Computed values

r2SCAN meta-GGA run on MgLaBaSbO6 (Pc), (001)-oriented surface (remark: may be polar) finished: surface energy = 1.43 J/m2
r2SCAN meta-GGA run on Tc4Ti2Sc (R-3m), (02-21)-oriented surface finished: work function = 3.59 eV
r2SCAN meta-GGA run on La3N4H3 (Fm-3m) finished: bulk modulus = 103 GPa
r2SCAN meta-GGA run on hexagonal iron monostannide, H interstitial (H_i) finished: binding energy of one added H atom = -0.06 eV, volume that one added H atom takes up = 0.2 Å³
r2SCAN meta-GGA run on BiRu2NbZr4Ba (P4/nmm) finished: bulk modulus = 55 GPa
r2SCAN+rVV10 run on Al16Zn8Li16Se37S2 (P1) finished: bulk modulus = 42 GPa
HSE06 hybrid DFT run on yttria (R-3c) finished: volume = 14.5 Å³/atom; vs experimental value: Y2O3 (Ia-3): volume 14.87 Å³/atom (diffraction)
r2SCAN meta-GGA run on Th2Ca2Ge3 (I2_13) finished: net magnetic moment = 0.00 μB/atom